First-principles data

GGA-PBEsol gives cubic BAs a bulk elastic modulus of 141 GPa. In experiments on it, the bulk modulus is 148 GPa (zinc blende).

PET-OMAD-S (machine-learned potential) predicts that chalcopyrite CuInSe2 [I-42d] has a bulk elastic modulus of 60 GPa. As measured, it has a bulk modulus of 48 GPa (chalcopyrite).

GGA-PBEsol gives Cu₄Br₃Cl [P4̄3m, No. 215] a bulk elastic modulus of 56 GPa.

Stillinger-Weber (force field) predicts that Cd₂HgZnS₄ [Amm2, No. 38] has a bulk elastic modulus of 66 GPa.

GGA-PBE gives NbMoN2 [P63/mmc] a bulk elastic modulus of 330 GPa.

EAM (force field) predicts that Fe₂CoNi [P4/mmm, No. 123] has a bulk elastic modulus of 141 GPa.

GGA-PBEsol gives TaNb₃ [Fm3̄m, No. 225] a bulk elastic modulus of 188 GPa.

SevenNet-l3i5 (machine-learned potential) gives SrHfNi₂Bi₂ [R3m, No. 160] a bulk elastic modulus of 41 GPa.